DFT results

WC predicts that ordered Ta0.5Nb0.5N (space group Imm2, No. 44) (remark: doubtful) has a DOS near E_F (about ±0.2 eV) of 0.067 states/eV per atom. HSE06@PBE gives ordered Ga1.5In0.5O3 (space group P1, No. 1) a calculated VBM–CBM gap of 3.24 eV. Experimentally, Ga1.5In0.5O3 (alloy, monoclinic beta-Ga2O3 type (dominant), C2/m) has a band gap of 4.55 eV (film). r²SCAN+D3(BJ)-ATM predicts that a neutral Va_Br center in a sheet of BrPTi (36 atoms per supercell) has a total spin magnetic moment of the cell of 0.968 μB and a max. atomic spin moment m_s of 0.087 μB. PBE gives the Nb-V compound NbV (space group Cmmm, No. 65) a calculated VBM–CBM gap of 0.00 eV. MACE-MPA-0+D3(BJ) (machine-learned potential) gives a neutral Va_As center in CuAu-ordered GaP0.5As0.5 (space group P-4m2, No. 115) (in-plane strain: +1% biaxial, plane: (001), cell size: 32 atoms, μ_i = μ_i(pure element)) an E_form of 2.80 eV. PBE gives a (100)-oriented surface of yttrium iridium silicide YIr2Si2 (space group I4/mmm, No. 139) (12.0 Å slab) an electron work function of 4.34 eV. MACE-MPA-0 (machine-learned potential) predicts that GeO6Ti2 (space group C222, No. 21) (remark: doubtful: the cell and its end members may not have kept one structure) has a mixing enthalpy with respect to P6222 TiO2 and P6222 GeO2 of -23.03 meV atom⁻¹. PBEsol gives a (100)-oriented surface of iron aluminum fluoride FeAlF5 (space group Immm, No. 71) (7.2 Å slab) (remark: doubtful: the gap is so narrow that the bands may be crossed or inverted) a calculated VBM–CBM gap of 0.07 eV. PBEsol predicts that MoSeTe3W (space group Pm, No. 6) (remark: doubtful: it includes the strain energy of another functional's geometry) has a formation energy of -0.26 eV per atom. revPBE predicts that anti-NiAs-type NNb has a DOS near E_F (about ±0.4 eV) of 0.211 states/eV per atom. PBE predicts that a neutral Va_Mo center in Cr3Si-type Mo3Si (32 atoms per supercell) has a DOS near E_F (about ±0.4 eV) of 0.536 states/eV per atom. AM05 predicts that a neutral Va_Sn center in CGeSiSn (space group P3m1, No. 156) (36 atoms per supercell) has a DOS near E_F (about ±0.4 eV) of 0.199 states/eV per atom. PBE predicts that a (11-20)-oriented surface of indium gallium aluminum arsenide InGa2AlAs4 (space group R3m, No. 160) (6.2 Å slab) has a VBM depth below vacuum of 5.08 eV. HSE06@PBE predicts that a Ge_Si center in CO4Si (space group C2221, No. 20) (site fraction 1/4) has a calculated largest E_g near the Fermi energy of 7.230 eV and a calculated gap between the highest occupied and lowest unoccupied levels of 7.230 eV. PBE predicts that P substituting for O (next to 2 Al and 1 Sn) in Ga2Al2SnO8 (space group C2/m) (6.25% P) (remark: doubtful) has a total spin magnetic moment of the cell of 1 μB. PBE predicts that cubic Na3S4Sb has a cell volume per atom of 23.9 Å^3/atom. As measured, Na3S4Sb (P-421c) has a volume of 23.39 Å³/atom (diffraction).